* tetragonal Rh2TiZn (space group No. 123): GGA-PBEsol volume 13.7 Å³ per atom
* orthorhombic AsBi2Ga3 (space group No. 36): r²SCAN volume 28.6 Å³ per atom
* tetragonal Ag2LiNbS4 (space group No. 111): LAK volume 29.0 Å³ per atom
* cubic AuPd4Sc (space group No. 216): GGA-PBEsol volume 16.2 Å³ per atom
* Ge2TeS2 (space group Cc): r²SCAN volume 35.5 Å³ per atom
* Ag2CdGeTe4 (space group I-42m): r²SCAN volume 32.3 Å³ per atom
* CGaMo2 MAX phase (space group No. 194), +2% [1-100] uniaxial strain: GGA-PBEsol volume 13.1 Å³ per atom
* IrB (space group Cmcm): r2SCAN-L volume 10.5 Å³ per atom
* Sn3PbSi (space group R3m): GGA-PBEsol volume 32.8 Å³ per atom
* orthorhombic MgPd5 (space group No. 65), (001)-plane biaxial strain: +2.4%: DFT-LDA volume 14.5 Å³ per atom
* rhombohedral CsH2PdRb (space group No. 160): GGA-PBEsol volume 29.3 Å³ per atom
* cubic AsRhS (space group No. 198): r²SCAN volume 16.3 Å³ per atom
* θ-alumina (space group No. 12), (001)-plane biaxial strain: -2%: DFT-LDA volume 9.0 Å³ per atom; vs experiment: unstrained Al2O3 (C2/m): volume = 9.37 Å³/atom (diffraction)
* tetragonal Cu2V3 (space group No. 139): HISS volume 12.4 Å³ per atom
* rhombohedral potassium niobate (space group No. 160): vdW-DF2 volume 14.0 Å³ per atom; vs experiment: KNbO3 (P4mm): volume = 12.98 Å³/atom (diffraction)
* stannite-type Cu2GeTe4Zn: BEEF-vdW volume 28.9 Å³ per atom
* tetragonal AuGa2In (space group No. 123): PET-OMat-S (machine-learned potential) volume 20.7 Å³ per atom
* trigonal BrCoO6Sr (space group No. 149), -1% [0001] uniaxial strain: PET-MAD-S 1.6+D3(BJ) (machine-learned potential) volume 12.2 Å³ per atom
* orthorhombic BaO10Si2Sr5 (space group No. 42): r2SCAN+D3(BJ) volume 14.5 Å³ per atom
* cubic Ag5Ca (space group No. 216): GGA-PBEsol volume 19.2 Å³ per atom
* rhombohedral As4B4InN (space group No. 160), (10-10)-plane biaxial strain: -2.4%: GGA-PBEsol volume 13.5 Å³ per atom
* trigonal Cd4Mg2S3Se3 (space group No. 156), (0001)-plane biaxial strain: -1%: DFT-LDA volume 25.1 Å³ per atom
* BeHgSn2As4 (space group I-4): r²SCAN volume 25.2 Å³ per atom
* tetragonal AuBr2Cl4Fr2Sc (space group No. 139): AM05 volume 34.0 Å³ per atom
* La2BiO2 (space group I4/mmm): DFT-LDA volume 22.3 Å³ per atom
* rock-salt aluminum antimonide (space group No. 225): DFT-LDA volume 22.6 Å³ per atom; vs experiment: AlSb (F-43m): volume = 28.86 Å³/atom (diffraction)
* monoclinic IrPt10Rh (space group No. 12): r²SCAN volume 15.1 Å³ per atom
* triclinic RbSe3SiTl (space group No. 1): r2SCAN+rVV10 volume 30.5 Å³ per atom
* molybdenum (Mo): OFR2 volume 15.5 Å³ per atom; vs experiment: volume = 15.58 Å³/atom (diffraction)
* trigonal In4PSb3 (space group No. 156): mBEEF volume 32.7 Å³ per atom
* Si4C3Ge (space group I-42m): PET-OMAD-S (machine-learned potential) volume 12.5 Å³ per atom
* tetragonal Pb4SSe2Te (space group No. 123), (001)-plane biaxial strain: +0.5%: r²SCAN volume 30.5 Å³ per atom